Simulation summary

Q: What does vdW-DF-cx give for ZrSnO$_3$ in R$\bar{3}$?
A: The volume is 17 Å³/atom.

Task: estimate the PBE result for ScZr$_3$Cd$_4$ in I4/mmm.
Answer: formation energy -0.1 eV/atom

Q: What does r2SCAN give for KRu$_2$Ge$_2$ in Fddd?
A: The magnetic moment is 0.0 μB/atom.

Task: estimate the the Bethe-Salpeter equation (on r²SCAN's bands) result for K$_3$HTe in Pm$\bar{3}$m.
Answer: binding energy of the lowest singlet exciton by the Bethe-Salpeter equation 0.768 eV, height of the first bright exciton above the lowest singlet 0.000 meV, total oscillator strength of the first bright exciton 10.94 per nm³ and height of the lowest singlet exciton above the lowest triplet 325.7 meV

Q: What does r2SCAN give for BaPb$_2$F$_6$ in Immm?
A: The density is 6.79 g/cm³, the energy above competing phases is 4 meV/atom and the cohesive energy is 4.53 eV/atom.

Task: estimate the r²SCAN+rVV10 result for Ac$_4$As$_3$Br in Pm$\bar{3}$m.
Answer: volume 32 Å³/atom

Q: What does HSE06 give for Sr$_2$(BH$_4$)I$_3$ in Pm?
A: The theoretical least direct gap is 4.75 eV.

Q: What does r²SCAN+rVV10 give for NaTlO in C2/m?
A: The change of the mean refractive index with pressure is 29.81 10⁻³ per GPa, the largest acousto-optic figure of merit for longitudinal sound is 110.91 10⁻¹⁵ s³/kg and the largest Brillouin figure n⁷p²/ρv is 1779 10⁻⁹ m² s/kg.

Task: estimate the PBE result for CaPt$_4$Cd$_4$ in I4/mmm.
Answer: formation energy -0.3 eV/atom

Q: What does r2SCAN give for LiIr2Sn in Fm-3m?
A: The phonon-limited resistivity at 300 K along the best direction in r2SCAN is 3.37 μΩ cm, the ratio of the highest to the lowest resistivity by direction in r2SCAN is 1, the phonon-limited resistivity at 77 K by Ziman's formula in r2SCAN is 0.63 μΩ cm, the rise of the phonon-limited resistivity with temperature at 300 K in r2SCAN is 0.36 % per K, the Drude lifetime of the electrons at 300 K in r2SCAN is 31.4 fs and the plasma energy in r2SCAN is 6.80 eV.

Q: What does r2SCAN give for Sr$_3$CuZnN$_3$ in I4mm?
A: The formation energy is -0.6 eV/atom.

Q: What does DD-RSH-CAM with spin-orbit coupling give for In$_2$GaAlP$_4$ in I$\bar{4}$?
A: The theoretical excess of the least direct gap over the band gap by DD-RSH-CAM is 0.00 eV.

Task: estimate the r²SCAN+rVV10 result for TeBr$_2$Cl$_2$ in C2/c.
Answer: theoretical Kane energy of the transition across the least direct gap 0.08 eV

Task: estimate the r2SCAN result for LaVN3 in P1.
Answer: formation energy -1.3 eV/atom

Q: What does Boltzmann equation in r²SCAN give for RaPdO$_2$ in Cmcm (temperature: 300)?
A: The mean lattice thermal conductivity at 300 K by the Boltzmann equation in r2SCAN is 6.36 W/(m K).

Q: What does r2SCAN give for La$_4$Y$_2$O$_6$Te$_3$ in I4/mmm (temperature: 300)?
A: The free path beyond which half of the heat is carried at 300 K by the Boltzmann equation in r2SCAN is 8.3 nm.

Q: What does r2SCAN give for ScGa$_3$Al$_2$ in P$\bar{3}$m1?
A: The density is 5.11 g/cm³, the energy above competing phases is 17 meV/atom, the cohesive energy is 3.61 eV/atom and the states at Fermi level is 0.37 per eV per atom.

Task: estimate the GW (G0W0 from r²SCAN) result for SrGeO3 in Pm-3m (start: r²SCAN).
Answer: theoretical band gap 2.6 eV
In the lab, SrGeO3 (Pm-3m) shows a band gap of 2.7 eV (cubic perovskite).

Task: estimate the r²SCAN+rVV10 result for CsAgO in Cmcm.
Answer: theoretical least direct gap 1.58 eV

Task: estimate the r²SCAN+rVV10 result for CsTe$_2$ in C2.
Answer: magnetic moment 0.0 μB/atom

Task: estimate the r2SCAN result for LuMgPd$_2$ in P6$_3$/mmc.
Answer: magnetic moment 0.0 μB/atom

Q: What does r²SCAN+rVV10 give for La2Ge2Br in R-3m?
A: The density is 6.22 g/cm³, the energy above competing phases is 176 meV/atom, the cohesive energy is 4.78 eV/atom and the states at Fermi level is 0.38 per eV per atom.

Q: What does r²SCAN+rVV10 give for AuI$_2$Br in P4$_1$2$_1$2?
A: The formation energy is -0.1 eV/atom.

Task: estimate the r2SCAN result for monoclinic Cu$_2$SiS$_3$.
Answer: magnetic moment 0.0 μB/atom